According to PBE, AgCuIn [R3m] has a volume of 18.2 Å3/atom.
At the revTPSS level, CdHgSeTe [Pmm2] shows a volume of 32.4 Å3/atom.
At the GFN1-xTB (tight binding) level, GeSi₂N₄ [#74] shows a volume of 9.4 Å3/atom.
According to PBEsol, Ta₃VO₁₀ [#38] has a volume of 16.4 Å3/atom.
According to r2SCAN, GeSb₂SeTe₃ [#44] has a volume of 31.5 Å3/atom.
At the PBE level, Nb3Cr2In4 [P63/mcm] shows a volume of 19.3 Å3/atom.
At the SevenNet-0 (machine-learned potential) level, MnPtNi₂ [#25] (+1% isotropic strain within the (001) plane) (remark: doubtful: this method may have relaxed the cell to another structure than the given one) shows a volume of 12.6 Å3/atom.
At the PET-MAD-S 1.6 (machine-learned potential) level, GaAl₂N₃ [#8] shows a volume of 10.7 Å3/atom.
At the PET-MAD-S 1.6 (machine-learned potential) level, MgPt [#198] shows a volume of 16.0 Å3/atom.
At the PBEsol+D3 level, KTlO₂ [#227] shows a volume of 28.2 Å3/atom.
According to SCAN, L12 ScGa₃ has a volume of 16.9 Å3/atom. Experimentally, it has a volume of 17.17 Å³/atom (diffraction).
At the PBE level, ordered Mg₀.₅Cd₀.₅Se [#156] (P3m1-ordered, unlike-pair fraction 38%) shows a volume of 28.3 Å3/atom.